{"compound": "chalcopyrite AlAgSe2", "space_group": "I-42d", "system": "+0.5% uniaxial strain along [001]", "experiment": "unstrained AlAgSe2 (I-42d): volume 23.83 Å³/atom (diffraction)", "method": "MACE-MPA-0 (machine-learned potential)", "volume [Å³ per atom]": 25.4}
{"compound": "ordered K1.5Na0.5AuAs", "space_group": "Pm", "system": "at 2 GPa", "method": "DFT-PBEsol", "volume [Å³ per atom]": 25.5}
{"compound": "Ni2In-type Mn2Sn", "space_group": "P63/mmc", "system": "no spin", "method": "r²SCAN-L", "density of states within about 0.4 eV of the Fermi level [states/eV per atom]": 2.229}
{"compound": "BiBa4I5", "space_group": "Immm", "system": "+3.38% shear strain between [010] and [001]", "method": "DFT-HSE06", "computed smallest direct gap [eV]": 1.881}
{"compound": "C16H24F4CuN2", "space_group": "C2", "method": "optB86b-vdW+U", "computed band gap [eV]": 2.76}
{"compound": "Al3NiCoRu", "space_group": "P-3m1", "system": "P-3m1 order with 100% unlike pairs", "method": "SevenNet-l3i5 (machine-learned potential)", "bulk modulus [GPa]": 181}
{"compound": "RhCoCuF6", "space_group": "P312", "system": "spins parallel", "method": "DFT-PBEsol", "volume [Å³ per atom]": 11.8}
{"compound": "ordered Sc2Sn0.5Si0.5S", "space_group": "I-4m2", "method": "DFT-PBEsol", "formation energy [eV per atom]": -1.27}
{"compound": "InCaCl6", "space_group": "Fm-3m", "method": "DFT (LDA)", "formation energy [eV per atom]": -1.49}
{"compound": "Al3NiPt2", "space_group": "P-4m2", "system": "at 8 GPa", "method": "DFT-r2SCAN", "density of states within about 0.2 eV of the Fermi level [states/eV per atom]": 0.455}
{"compound": "C14H14N4O4", "space_group": "P-1", "system": "+3% biaxial strain in the (001) plane, other dimensions held", "method": "HSE06+D3(BJ)", "computed smallest direct gap [eV]": 3.170}
{"compound": "KLiSn4Cl10", "space_group": "I422", "system": "at 3 GPa", "method": "DFT-PBEsol", "remark": "doubtful: the result may have an error that comes from the set-up or the analysis", "mean electron effective mass [electron masses]": 0.45}